- MgZn₂O₃ (magnesium zinc oxide) (space group P3m1, #156), neutral interstitial O (Oᵢ), periodic cell with 36 atoms: HSE06@PBE calculated width of the largest electronic gap close to EF 3.079 eV, calculated energy gap between occupied and unoccupied states 3.079 eV; vs experimental value: MgZn2O3 (alloy, P63mc): band gap = 3.99 eV (film, optical transmission)
- Hf6C5 (space group C2/m), (110) surface, 4.7 Å film: PET-OMAD-S (machine-learned potential) γ_surf 2.7 J m⁻²
- carbon (space group R3̄m, #166), two-dimensional (2D) nanosheet, 2L: rVV10 energy of cleavage 0.4 J m⁻²
- ordered W₀.₇₅Mo₀.₂₅Si₂ (space group P2/m, #10), substitutional As impurity at the Si site (As_{Si}) (site 4 of 4), substitution level 1/16: PBE DOS within ~0.4 eV of EF 0.178 states/eV per atom